Simulation summary

PBE predicts that Al1 C1 Ti1 W1 (No. 160) has a lattice parameter a of 3.029 Å, a lattice constant c of 20.75 Å, a density of 8.180 g/cc and an average nearest-neighbour interatomic distance of 2.282 Å.

LDA predicts that Co2 Fe1 Ni1 (No. 123) (remark: doubtful) has a density of states within about 0.2 eV of the Fermi energy of 1.087 states/eV per atom and a spin polarization near the Fermi level of -26.76 %.

LDA gives 6H-SiC (initial symmetry P63mc, configuration 1) an average volume per atom of 10 Å3/atom. In experiments on it, the volume is 10.36 Å³/atom (6-layer polytype, diffraction).

PBE gives N2 Ta1 W1 (No. 25) ((010) biaxial strain, ε = -0.5%) a computed E_gap of 0.0 eV.

PBE gives Ba3HfZr2O9 (P4/mmm) (remark: doubtful) a directionally averaged hole effective mass (harmonic mean) of 1.212 mₑ.

r²SCAN gives In1 N2 Sc1 (No. 123) a lowest zone-center optical phonon frequency (negative if imaginary) of 159.3 cm^-1 and an average high-frequency dielectric constant of 8.868.

PET-OMat-S (machine-learned potential) gives Ag1 Co6 (No. 164) (remark: without LO-TO splitting) a highest phonon wavenumber at q = 0 (without LO–TO splitting) of 288 cm^-1.

LDA predicts that Mg1 O2 Zn1 (No. 65) has a formation energy from the elements of -2.2 eV/atom.

PBE+D3(BJ) predicts that Sb4 Se3 Te3 (No. 6) has a shortest Sb nearest-neighbour distance of 2.634 Å and a maximum first-shell bond length around antimony of 3.527 Å.

HSE06 gives Al1 Ga2 Sc1 Se6 (No. 146) a computed E_gap of 1.5 eV.

PET-MAD-S 1.6 (machine-learned potential) predicts that Cs3 F7 Ti1 (No. 127) has a formation energy from the elements of -3.5 eV/atom.

WC gives Co2 Ni1 Si6 (No. 164) a density of states within about 0.2 eV of the Fermi energy of 0.223 states/eV per atom.

PBE predicts that F2 H1 Y1 (No. 123) has a Voigt–Reuss–Hill shear modulus of 25.20 GPa, a polycrystalline Young's modulus (Hill) of 66.04 GPa, a C11 of 204.3 GPa, a C12 of 12.64 GPa and a C13 of 6.76 GPa.

WC predicts that ZrSi (Fm-3m) (remark: doubtful: it includes the strain energy of another functional's geometry) has an E − E(Pnma) of 267.5 meV atom⁻¹.

r2SCAN0 gives Cd1 Hg1 Se2 (No. 156) a computed E_gap of 1.4 eV.

GW (G₀W₀@PBE) predicts that Hf1 Pt1 S4 (No. 10) (-4.5% [001] uniaxial strain) has a computed lowest direct band-gap energy E_dir of 1.549 eV.